DFT results

Formula & Space group & Case & Functional & Remark & Result & measured \\
\hline
Sc2Rh5GaB2 & #127 & - & r²SCAN & - & lattice parameter a 9.257 angstrom; cell parameter along the c axis 3.059 angstrom & a = 9.253, c = 3.05 Å (diffraction) \\
amorphous In-Ga-Zn oxide (In:Ga:Zn = 2:1:3) & - & O atom (bonded to 2 In, 1 Ga and 1 Zn at 1.93 to 2.27 Å), defect-free, quenched sample 1 & r2SCAN with semicore states & such values missed their lab check; a learned potential made the glass & C_Q(¹⁷O) -2.43 MHz & - \\